DFT results

With r²SCAN+rVV10, we obtain for monoclinic C6H18O6P3RuS6 (C2/c, monoclinic) a per-atom electron population of the occupied P(3p) states of 1.3, a normalized first moment of the occupied P 3p projected density of states about the VBM of -6.42 eV, a per-atom electron population of the occupied O(2p) states of 4.3, a normalized first moment of the occupied O 2p projected density of states about the VBM of -5.73 eV, a per-atom electron population of the occupied S(3p) states of 4.5 and a normalized first moment of the occupied S 3p projected density of states about the VBM of -3.07 eV. With DFT-r2SCAN, we obtain for hexagonal Sn5Ba (P6/mmm, hexagonal) (remark: metallic, and in good metals electrons carry most of the heat) a Wiedemann-Franz electronic thermal conductivity κel at 300 K in PBEsol with spin-orbit coupling of 28 W/(m·K), a Pugh's ratio B/G of 2.75, a longitudinal wave speed cL of 2.95 km s⁻¹, a sound velocity vT (shear mode) of 1.46 km s⁻¹, an average sound velocity of 1.64 km s⁻¹, a Debye temperature TD of 156 K and an amorphous limit of the lattice thermal conductivity of 0.34 W/(m·K). Experiment gives it a Debye temperature of 182 K (roughly, from the low-temperature heat capacity, on a single crystal). With DFT-HSE06, we obtain for rhombohedral TiCr3K3O8 (R-3m, rhombohedral) a calculated smallest direct band-gap energy Eg,dir of 4.10 eV. Calculations on V2W3Mo4 (P-3m1) with DFT-r2SCAN yield a shear modulus μ of 121 GPa, an elastic modulus of 317 GPa, a Poisson's ratio σ of 0.31, a theoretical density of 12.6 g/cc, an inverse volume compressibility of 273 GPa and a universal anisotropy index A^U of 0.26. Calculations on tetragonal Ga4Pd3Y (P4/mmm, tetragonal) with DFT-r2SCAN yield a reflectance at 450 nm of 51 %, a reflectance at 550 nm of 63 %, a reflectance at 633 nm of 70 % and a reflectance at 650 nm of 73 %. Calculations on tetragonal SnInAgTe4 (I-4, tetragonal) with r²SCAN+rVV10 yield a hull distance of 5 meV/atom, a crystal binding energy relative to isolated atoms of 3.03 eV atom⁻¹, a theoretical density of 5.93 g/cc and an energy of formation including the spin-orbit interaction of -0.264 eV atom⁻¹. Calculations on K2F3 (Imma) with r²SCAN shifted to the HSE06 gap yield a long-wavelength refractive index of 1.41, a high-frequency relative permittivity of 2.00, a real part of the complex refractive index at 589 nm of 1.44, an optical birefringence (λ → ∞) of 0.214, a birefringence at 589 nm of 0.254 and an Abbe number Vd of 22. Calculations on cubic Zn2Pu (Fd-3m, cubic) with DFT-r2SCAN yield a distance between nearest zinc atoms of 2.71 angstrom and a first-neighbor distance r(Pu–Zn) of 3.18 angstrom. With DFT-r2SCAN, we obtain for hexagonal Sn3IrMg3 (P63/mmc, hexagonal) an ε2^inter(0.5 eV) of 127, an ε2^inter(0.75 eV) of 58, an ε2^inter(1 eV) of 33, an ε2^inter(1.25 eV) of 30, an ε2^inter(1.5 eV) of 33 and an ε2^inter(2 eV) of 27. Calculations on Sc2MgNi3 (P4/mmm) with DFT-r2SCAN yield a mean Bader atomic volume of scandium of 10.6 Å³, a mean Bader atomic volume of magnesium of 5.7 Å³ and a mean Bader atomic volume of nickel of 21.1 Å³. Calculations on hexagonal InRhHo (P-62m, hexagonal) with DFT-r2SCAN yield a formation energy per atom of -0.86 eV atom⁻¹. With r²SCAN+rVV10, we obtain for monoclinic SnCs3Te3 (C2/c, monoclinic) a splitting of the top two valence bands of 0.00 eV. With DFT-r2SCAN, we obtain for tetragonal KO3 (potassium ozonide) (I4/mcm, tetragonal) a per-atom electron population of the occupied K(3p) states of 6.0, a normalized first moment of the occupied K 3p projected density of states about the VBM of -11.96 eV, a per-atom electron population of the occupied O(2p) states of 4.0 and a normalized first moment of the occupied O 2p projected density of states about the VBM of -3.75 eV. With r²SCAN + SOC, we obtain for MgFe2Rh4Al (P4/mmm) a MCA constant of 0.14 MJ/m³, a magneto-crystalline anisotropy energy E_MCA of 0.046 meV per magnetic atom, a μ₀H_K of 0.35 T, a magnetic hardness parameter κ of 0.43, a theoretical maximum energy product of 174 kJ/m³ and a spin-only saturation magnetization μ₀M_s of 0.97 T. With DFT-r2SCAN, we obtain for BaAg2Bi2O6 (C2/m) a Bi-site Vzz of -19.9 ×10²¹ V/m², an EFG asymmetry parameter η at the Bi site of 0.92, a magnitude of CQ(Bi) of 203 MHz and a position of the highest-frequency peak in the bismuth NQR spectrum of 31.3 MHz. With DFT-HSE06, we obtain for CuCo11O16 (P2/m) a largest absolute integrated magnetization in any Co atomic sphere of 2.49 Bohr magnetons, a largest absolute integrated magnetization in any Cu atomic sphere of 1.06 Bohr magnetons and a largest absolute integrated magnetization in any O atomic sphere of 0.18 Bohr magnetons. Calculations on monoclinic VTl4Cl7 (C2/m, monoclinic) with r²SCAN+U+rVV10 yield a first-neighbor distance r(V–Cl) of 2.36 angstrom and a first-neighbor distance r(Tl–Cl) of 2.86 angstrom. Calculations on monoclinic C2H12FN6O3P (Cm, monoclinic) with r²SCAN+rVV10 shifted to the HSE06 gap yield a nc(589 nm) of 1.52, a refractive index at 589 nm for light polarized along b of 1.53 and a refractive index at 589 nm normal to the bc plane of 1.58. Calculations on triclinic VBr3 (vanadium(III) bromide) (P-1, triclinic) with r²SCAN+U+rVV10 yield a V atomic magnetic moment μ(V) of 1.86 Bohr magnetons. Calculations on orthorhombic CaSn2O10P2 (Fddd, orthorhombic) with DFT-r2SCAN yield a per-atom electron population of the occupied O(2p) states of 5.1 and a normalized first moment of the occupied O 2p projected density of states about the VBM of -3.12 eV. Calculations on orthorhombic Al8Pt2Mn (Immm, orthorhombic) with DFT-r2SCAN yield a free-carrier plasma frequency of 3.24 eV, a vF,rms of 4.68 ×10⁵ m/s, a bulk resistivity × electron mean free path of 23.7 ×10⁻¹⁶ Ω m², an ωp,min of 2.93 eV, a max. plasma freq. of 3.57 eV and a product of bulk resistivity and mean free path (ρ0λ) along the optimal axis of 19.2 ×10⁻¹⁶ Ω m². With DFT-r2SCAN, we obtain for Ni5AlP (P4/mmm) a real permittivity ε′ at 633 nm of -9.1 and an optical dielectric constant (imaginary part, 633 nm) of 20. With DFT-r2SCAN, we obtain for Y4Al3Si (Imm2) a ρ × λ (worst axis) of 319 ×10⁻¹⁶ Ω m². Calculations on trigonal ZnYRbCl6 (P-31c, trigonal) with r²SCAN+rVV10 yield an electron effective mass of 1.60 m0. With DFT-HSE06, we obtain for trigonal Zn2Cu2Mg3P4 (P-3m1, trigonal) a calculated smallest direct band-gap energy Eg,dir of 1.34 eV, a calculated band gap with SOC of 0.13 eV and a calculated minimum vertical band gap in the presence of SOC of 1.32 eV. Calculations on BaLaAu10 (Pmmm) with DFT-r2SCAN yield a ⟨q_Bader⟩(Ba) of 1.40 e, a ⟨q_Bader⟩(La) of 1.79 e and a ⟨q_Bader⟩(Au) of -0.32 e. Calculations on tetragonal Pt9FeSc2 (P4/mmm, tetragonal) with DFT-r2SCAN yield a ρ × λ (worst axis) of 17.2 ×10⁻¹⁶ Ω m² and a degree of transport spin polarisation of 17 %. Calculations on Ca3ZnAl3Si2 (P-62m) with DFT-r2SCAN yield a wavelength of the reflectance dip of 420 nm and a reflectance at the dip of 56 %. With r²SCAN + SOC, we obtain for orthorhombic Fe5Zr2B4 (Fmmm, orthorhombic) a spin-only saturation magnetization μ₀M_s of 0.40 T. With r²SCAN + SOC, we obtain for triclinic C18H20Au2N8 (P-1, triclinic) a valence-band spin splitting Δv of 0.00 meV, a linear-in-k valence-band spin-splitting parameter of 0.00 eV Å, a spin-orbit-induced spin splitting in the conduction band of 0.00 meV and a linear spin-splitting coefficient of the conduction band of 0.00 eV Å. Calculations on Al5La3O12 garnet with DFT-r2SCAN yield an electron effective mass of 1.20 m0. Calculations on K2NaVF6 (R-3m) with r²SCAN+U yield a magnitude of CQ(Na) of 0.084 MHz, a position of the highest-frequency peak in the sodium NQR spectrum of 0.042 MHz, a V-site Vzz of 8.61 ×10²¹ V/m², an EFG asymmetry parameter η at the V site of 0.00, a magnitude of CQ(V) of 10.8 MHz and a position of the highest-frequency peak in the vanadium NQR spectrum of 2.32 MHz.